First-principles data

| crystal | symmetry | case | method | remark | result | measured |
|---|---|---|---|---|---|---|
| Ca2MgPbGe2 | P-4m2 | +2.4% biaxial strain in the (110) plane, other dimensions held | MACE-MPA-0 (machine-learned potential) | - | strain-induced change in total energy 8.240 meV per atom; half-trace of the in-plane stress tensor (compression negative) 1.802 GPa | - |
| cubic tantalum metal (Ta) | Im3̄m | - | DFT (PBEsol) | - | density of electronic states g(E) within roughly 0.2 eV on either side of the Fermi level 1.340 states/eV per atom; mean carrier speed at the Fermi energy 5.959 10⁵ m/s | - |
| PbFCl-type zirconium oxysulfide | - | - | DFT (PBE) | - | lattice parameter a 3.611 Å; unit cell dimension c 6.392 Å; ρ 5.550 g/cc; average nearest-neighbor distance 2.384 Å | ZrOS (phase not stated): density 4.87 g/cm³ |
| SiZrN2 | P4/mmm | - | DFT (PBEsol) | - | lowest Γ-point phonon frequency excluding acoustic modes (imaginary reported as negative) -364.3 cm⁻¹ | - |
| Zr2Ta3NbN6 | P-6m2 | - | SevenNet-l3i5 (machine-learned potential) | - | lowest Γ-point phonon frequency excluding acoustic modes (imaginary reported as negative) 64.29 cm⁻¹ | - |
| cubic ordered Ba₀.₅Sr₀.₅NbO₃ | Fm3̄m | - | MACE-MPA-0 (machine-learned potential) | - | longitudinal wave speed c_L in a polycrystal 6.554 km s⁻¹; transverse sound velocity v_t of the polycrystalline aggregate 3.468 km s⁻¹; elastic Debye temperature θ_D 479.6 K | - |
| monoclinic ordered Ga₀.₅Al₀.₅N | Cm | - | PET-MAD-S 1.6 (machine-learned potential) | - | E_f -1.16 eV/atom | - |
| monoclinic ordered Ba₀.₅Sr₀.₅Hf₀.₅Ti₀.₅O₃ | Cm | ε_[001] = -1%, uniaxial | DFT (PBE) | doubtful | direction-averaged hole mass m_h (harmonic mean) 1.260 mₑ | - |
| Y2Sc5GaN8 | P4/mmm | - | PET-MAD-S 1.6 (machine-learned potential) | - | VRH shear modulus G 136.3 GPa; Hill Young's modulus E_H 326.0 GPa; single-crystal elastic constant C11 344.3 GPa; single-crystal elastic constant C12 76.40 GPa; single-crystal elastic constant C13 97.22 GPa; single-crystal elastic constant C33 381.3 GPa | - |
| hexagonal ordered W₀.₅Mo₀.₅Co₃ | P6̄m2 | under 10 GPa pressure | SCAN | - | density of electronic states g(E) within roughly 0.2 eV on either side of the Fermi level 0.612 states/eV per atom; spin polarization ratio near the Fermi energy 18.55 %; highest spin magnetic moment among all atomic sites 0.623 Bohr magnetons | - |
| ilmenite-type manganese metastannate | - | biaxially strained by -3% in the (0001) plane | DFT (PBE) | - | average volume per atom 12.0 Å^3/atom | unstrained MnSnO3 (R-3): volume 12.02 Å³/atom (diffraction) |
| rhombohedral In₆GaPAs₆ | R3m | - | GFN1-xTB (tight binding) | - | average volume per atom 27.0 Å^3/atom | - |
| rhombohedral AuAlNCl | R3m | - | vdW-DF-cx | - | E_f 0.08 eV/atom | - |
| rhombohedral potassium lutetium sulfide (KLuS₂) | R3̄m | biaxially strained by -1.5% in the (101̄0) plane | HSE06@PBE | - | theoretical lowest direct bandgap 4.206 eV | - |
| orthorhombic TiWO₅ | Pmc2₁ | - | DFT (PBEsol) | - | E_f -2.47 eV/atom | - |
| orthorhombic Ca₅ZnO₆ | Amm2 | - | rigid-ion Morse (force field) | - | average volume per atom 15.8 Å^3/atom | - |
| Mn2Ni4InGa | R-3m | - | DFT (PBEsol) | - | net magnetic moment μ 1.01 Bohr magnetons per atom | Mn2Ni4InGa (alloy, Fm-3m): saturation moment per atom 1.034 μB (6 K, SQUID magnetometry) |
| trigonal SnSi₂ | P3̄m1 | - | PET-MAD-S 1.6 (machine-learned potential) | - | single-crystal elastic constant C44 31.32 GPa | - |
| cubic cupric sulfide (CuS) | F4̄3m | - | DFT (r2SCAN) | - | single-crystal elastic constant C44 27.44 GPa; Poisson's ratio ν_H in the Hill approximation 0.410; longitudinal wave speed c_L in a polycrystal 5.040 km s⁻¹; transverse sound velocity v_t of the polycrystalline aggregate 1.968 km s⁻¹; elastic Debye temperature θ_D 257.2 K | - |
| orthorhombic TaTi₃Si₄ | Pmmm | - | PET-OMAD-S (machine-learned potential) | - | average volume per atom 14.6 Å^3/atom | - |
| orthorhombic ordered Sn₀.₇₅Ge₀.₂₅O₂ | Immm | ε_biax = +1.5% in the (100) plane, all other strains zero | TPSS | - | electron effective mass 0.18 mₑ | - |
| trigonal In₂GaN₃ | P3m1 | - | PET-OMat-S (machine-learned potential) | - | B_0 130 GPa | - |
| wurtzite cuprous iodide | - | - | GLLB-SC | - | theoretical VBM–CBM gap 2.58 eV | CuI (zincblende, F-43m): band gap 3.1 eV |
| CuAu-ordered In₀.₅Ga₀.₅Sb | - | ε_[100] = +2.4%, uniaxial | DFT (PBEsol) | - | lowest Γ-point phonon frequency excluding acoustic modes (imaginary reported as negative) 42.53 cm⁻¹ | - |
| monoclinic ordered KTa₀.₅Nb₀.₅O₃ | C2 | - | DFT (r2SCAN) | - | direction-averaged hole mass m_h (harmonic mean) 1.721 mₑ | - |
| orthorhombic ordered Ta₀.₅Nb₀.₅P | Imm2 | ε_[010] = -0.5%, uniaxial | MACE-MPA-0 (machine-learned potential) | without LO-TO splitting | highest phonon wavenumber at q = 0 (without LO–TO splitting) 311 cm⁻¹ | - |
| monoclinic Y₂HfTiO₇ | Cm | under 5 GPa pressure | r²SCAN0 | - | theoretical VBM–CBM gap 5.43 eV | - |
| tetragonal ordered GeZr₀.₅Hf₀.₅O₃ | P4/mmm | - | DFT (PBEsol) | doubtful | electron effective mass 0.27 mₑ | - |
| orthorhombic ordered VTa₀.₅Nb₀.₅O₄ | Imm2 | ε_[010] = -1.6%, uniaxial | DFT (PBE) | - | lattice parameter a 6.680 Å; cell length b 6.583 Å; unit cell dimension c 6.045 Å; ρ 6.293 g/cc; average nearest-neighbor distance 1.972 Å; shortest V–X distance (X in the first shell) 1.952 Å | - |
| WMo3S7Te | P3m1 | +1% biaxial strain in the (0001) plane | MACE-MPA-0+D3(BJ) (machine-learned potential) | - | average volume per atom 18.7 Å^3/atom | - |
| tetragonal ordered Re₃Sn₀.₅Ge₀.₅C | P4/mmm | - | DFT (PBE) | - | E_f 0.56 eV/atom | - |
| hexagonal CoPd | P6̄m2 | - | DFT (PBE) | - | density of electronic states g(E) within roughly 0.2 eV on either side of the Fermi level 1.050 states/eV per atom; mean carrier speed at the Fermi energy 3.256 10⁵ m/s; spin polarization ratio near the Fermi energy -74.68 %; highest spin magnetic moment among all atomic sites 1.919 Bohr magnetons | Co0.5Pd0.5 (alloy, Fm-3m): ordered moment 1.97 μB (for Co, magnetic diffuse neutron scattering) |